Simulation summary

Calculations on a freestanding sheet of GaInSTe with HSE06@PBE yield a calculated band gap of 2.1 eV.

Calculations on a freestanding sheet of trigonal HfSSe (P3m1, no. 156) (thickness of 5 layers) with HSE06@PBE (remark: doubtful: the k-mesh, or the interpolation on it, may be too coarse) yield a calculated band gap of 1.3 eV.

With HSE06@PBE, we obtain for a freestanding sheet of rhombohedral GaInSSe (R3m, no. 160) (1-layer-thick film) a calculated band gap of 2.7 eV.

Calculations on the (100) surface of In3P2As (I-4m2) (4.3 Å film) with hybrid DFT (HSE06) yield a calculated band gap of 2.4 eV.

Calculations on the (001) facet of orthorhombic CrSb2 (chromium diantimonide) (Pnnm, no. 58) (film 6.3 angstroms in thickness) with DFT-PBE (remark: not the ground state) yield a calculated band gap of 0.0 eV. Experimentally, bulk CrSb2 (Pnnm) has a band gap of 0.16 eV (300 to 550 K, thermal gap, resistivity versus temperature).

Calculations on orthorhombic NiCoSi(010) (Pnma, no. 62) (film 3.6 angstroms in thickness) with DFT-PBE yield a calculated band gap of 0.0 eV.

Calculations on a freestanding sheet of rhombohedral GaS (gallium monosulfide) (R-3m, no. 166) (1-layer-thick film) with DFT (r2SCAN) yield a calculated band gap of 3.0 eV. As measured, GaS (3-layer polytype, R-3m) has a band gap of 2.55 eV (film, room-temperature photoluminescence).

With DFT-PBEsol, we obtain for the (10-10) surface of PtPdSi (P-62m) (16.7 Å film) a calculated band gap of 0.0 eV.

With revPBE+D3, we obtain for a (110)-oriented film of Si2N2O (disilicon dinitride oxide) (ca. 14 Å thick, outermost nitrogen exchanged for phosphorus) a calculated band gap of 2.0 eV.

With HSE06@PBE, we obtain for a freestanding sheet of 1T-hafnium disulphide (P-3m1, no. 164) (thickness of 2 layers) a calculated band gap of 2.0 eV. In experiments on HfS2 (P-3m1), the band gap is 2.06 eV (an indirect gap, at 20 K, by optical transmittance and thermoreflectance, on a single crystal).

With DFT-PBE, we obtain for the (11-20) surface of LaAgCu (P-6m2) (6.9 Å film) a calculated band gap of 0.0 eV.

Calculations on rhombohedral NiTiSi4(11-20) (R-3m, no. 166) (film 9.1 angstroms in thickness) with DFT (r2SCAN) yield a calculated band gap of 0.0 eV.

Calculations on the (010) surface of Pd2SiGe (Pmc21) (12.3 Å film) with DFT (r2SCAN) yield a calculated band gap of 0.0 eV.

With DFT-PBE, we obtain for orthorhombic IrTiSi2 (Pmn21, no. 31) a calculated band gap of 0.0 eV.

With HSE06@PBE, we obtain for a sheet of Hf2ZrSe6 (P-31m) (2 layers) a calculated band gap of 1.1 eV.

With HSEsol, we obtain for tellurium-I(0001) (film 7.9 angstroms in thickness) a calculated band gap of 0.0 eV. Measurements on bulk Te (P3121) find a band gap of 0.32 eV (300 K, direct).